Computed values

At the DFT-PBEsol level, Sr2Au3Pb in R-3m shows an electronic density of states near the Fermi level (within about 0.2 eV) of 0.441 states/eV per atom, a VRH shear modulus G of 23.51 GPa, a polycrystalline Young's modulus (Hill) of 63.12 GPa, an elastic stiffness constant C11 of 97.33 GPa, an elastic stiffness constant C12 of 45.55 GPa and an elastic stiffness constant C13 of 54.53 GPa. According to DFT (LDA), cubic PbBaO3 has a mean atomic volume of 15 Å³ per atom. In experiments on PbBaO3 (C2/m), the volume is 15.47 Å³/atom (diffraction). According to hybrid DFT (HSE06), BaYZn2Ge2 in P-3m1 (remark: doubtful: it includes the strain energy of another functional's geometry) has a formation energy from the elements of -0.6 eV per atom. According to DFT (r2SCAN), ZnNiLa2 in Amm2, orthorhombic has a longest Ni bond length in the first coordination shell of 3.178 Å. At the DFT-PBEsol level, CoGe in P6/mmm (remark: without LO-TO splitting) shows a top zone-centre optical mode of 373 1/cm. At the DFT-PBEsol level, BiCd2Ca2K4Sb3 in Fmm2, orthorhombic shows a formation energy from the elements of -0.6 eV per atom. According to r2SCAN+rVV10, MoZrS3Te in P3m1, trigonal has an electronic density of states near the Fermi level (within about 0.2 eV) of 0.450 states/eV per atom. At the DFT (r2SCAN) level, CdNiYSi2 in I-4m2, tetragonal (with the lattice vectors of YNiZnSi2) shows a ⟨dNN⟩ of 2.460 Å and a mean bond length between the Cd site and its 4 nearest neighbours of 2.418 Å.